First-principles data

Crystal, Symmetry, System, Theory, Remark, Result, observed
hexagonal FeCo3, P-6m2, -, DFT-PBEsol, -, net moment 1.7 μB/atom, -
trigonal HfTe2 (hafnium(IV) telluride), P-3m1, -, WC, -, density of states within about 0.2 eV of the Fermi level 0.304 states/eV per atom; mean Fermi velocity 5.226 10⁵ m/s, -
tetragonal BaSrTi2O6 (BST 50/50), I4mm, -, hybrid DFT (HSE06), -, calculated smallest direct gap 3.244 eV, "BaSrTi2O6 (alloy, Pm-3m): smallest direct gap 3.96 eV (film, optical transmittance)"
monoclinic SnSi4Ge5, Cm, -3% [001] uniaxial strain, DFT (LDA), doubtful: the gap is so narrow that the bands may be crossed or inverted, calculated smallest direct gap 0.337 eV, -
trigonal Nb4CN3, P3m1, "ordered, space group P3m1, 12% unlike pairs", DFT (LDA), -, energy of formation -1.2 eV/atom, -
tetragonal AgGaSn, I4mm, "(001)-plane biaxial strain: +2%, cell clamped out of plane", DFT (LDA), -, density of states within about 0.2 eV of the Fermi level 0.441 states/eV per atom, -
monoclinic Ge3Si3N8, C2, +1.6% [001] uniaxial strain, MACE-MPA-0 (machine-learned potential), -, volume 11 Å³/atom, -
monoclinic In2ScAlN4, Pm, under biaxial strain of +2% in the (100) plane, DFT-PBEsol, -, longest distance from Al to its first shell of neighbours 2.024 Å; strain normal to the (100) plane -1.344 %, -
monoclinic Li7Mn4IrO12, C2, -, MACE-MPA-0 (machine-learned potential), without LO-TO splitting, top optical phonon 605 cm-1, -
orthorhombic HfTiO4 (hafnium titanate), Pmmm, -, DFT (r2SCAN), doubtful, mean electron mass 1.06 m_e, -
triclinic YTaBr7Cl, P1, -, optB88-vdW, doubtful, mean electron mass 1.79 m_e, -
SrCa3F8, Pm-3m, +1% uniaxial strain along [111], MACE-MPA-0 (machine-learned potential), -, "energy relative to the unstrained cell 0.329 meV/atom; uniaxial stress, positive in tension 0.703 GPa", -
AuGaSi, F-43m, -, DFT (r2SCAN), -, density of states within about 0.2 eV of the Fermi level 0.327 states/eV per atom; mean Fermi velocity 10.86 10⁵ m/s, -
D022 tantalum trialuminide, -, -, DFT (r2SCAN), without LO-TO splitting, top optical phonon 369 cm-1, -
cubic Hf3NbC4, Pm-3m, -, DFT-PBE, -, lattice constant a 4.601 Å; density 11.53 g/cm³; mean distance to the nearest neighbour 2.301 Å; shortest distance from Nb to its first shell of neighbours 2.301 Å; longest distance from Nb to its first shell of neighbours 2.301 Å, -
rock-salt aluminum monophosphide, Fm-3m, -, MACE-MPA-0 (machine-learned potential), -, volume 16 Å³/atom, -
orthorhombic PdNi6, Immm, -, MEAM (force field), -, shear modulus (Hill average) 80.75 GPa; Young's modulus (Hill average) 211.8 GPa; Poisson's ratio (Hill average) 0.312; longitudinal speed of sound in a polycrystal 5.604 km/s; transverse speed of sound in a polycrystal 2.932 km/s; elastic Debye temperature 431.6 K, -
monoclinic Sr2CP2Cl2, C2/m, -, DFT-PBE, -, lattice constant a 8.758 Å; lattice constant b 5.222 Å; lattice constant c 8.775 Å; density 2.748 g/cm³; mean distance to the nearest neighbour 2.379 Å; β of the conventional cell 105.5 °, -
BiSbSe3, -, "two-dimensional (2D) nanosheet, isotropic in-plane strain of +2.25%", PET-OMAD-S+D3(BJ) (machine-learned potential), -, lowest optical phonon at the zone centre (negative if imaginary) 45.60 cm⁻¹, -
diamond (carbon), -, "uniaxial ε_[110] = -1.5%, ε⊥ = 0", PBE0@PBE, -, calculated smallest direct gap 7.351 eV, "unstrained C (diamond, Fd-3m): smallest direct gap 7.3 eV (298 K)"
tetragonal Pb2GaSbO6, P4/mmm, -, vdW-DF-cx, doubtful: it includes the strain energy of another functional's geometry, energy of formation -1.4 eV/atom, -
SrBiSe2F, -, two-dimensional (2D) nanosheet, DFT (LDA), -, mean electron mass 0.10 m_e, -
monoclinic SiO2 (silicon(IV) oxide), C2/c, -, DFT (r2SCAN), -, mean electron mass 0.54 m_e, "SiO2 (amorphous): electron mass 0.5 m_e (film, tunnelling effective mass, thermally grown thin oxide, Fowler-Nordheim tunnelling)"
tetragonal Ba2HfCrO6, P4/mmm, -, DFT-PBE, -, net moment 0.2 μB/atom, -